We ran DFT (PBEsol) on TlCrO2 (R-3m) and found that its net magnetic moment is 0.65 μB per atom.
When pyrite copper disulfide is calculated with DFT (PBE), the theoretical band gap is 0.00 eV. As measured, it has a band gap of 0 eV (a metal, no gap).
We ran r2SCAN+rVV10 on ZnSeO3·H2O (Cc) and found that its formation energy is -1.17 eV per atom. Experiment gives ZnSeO3(H2O) (P21/c) a formation enthalpy of -931.01 kJ/mol (single crystal, 298 K, solution calorimetry).
When BaPr2MnS5 (I4/mcm) is calculated with DFT (PBE), the formation energy is -1.77 eV per atom.
We ran DFT (PBE) on Sc4Ni5Sn4 (P-43m) and found that its volume is 18.3 Å³ per atom.
When SrCuGe (P63/mmc) is calculated with DFT (r2SCAN), the shear modulus is 28 GPa and the Young's modulus is 72 GPa.
When sodium thallide (NaTl) (Fd-3m) is calculated with DFT (r2SCAN), the theoretical band gap is 0.00 eV.
We ran r2SCANh on CsLi2As (R-3m) and found that its theoretical band gap is 1.27 eV.
We ran DFT (PBE) on Nd2Sb (I4/mmm) and found that its density is 7.32 g/cm³, its energy above competing phases is 17 meV/atom and its states at Fermi level is 1.25 per eV per atom.
We ran HSEsol on Tl3SbS3 (R3m) and found that its formation energy is -0.35 eV per atom.
We ran DFT (r2SCAN) on vanadium pentoxide (V2O5) (P2_1) and found that its formation energy is -2.42 eV per atom. In experiments on V2O5 (Pmmn), the formation enthalpy is -1550 kJ/mol, or -2.295 eV/atom (298 K, Kubaschewski thermochemical tables).
We ran DFT (PBE) on Ta2V3B10 (P6/mmm) and found that its theoretical band gap is 0.00 eV.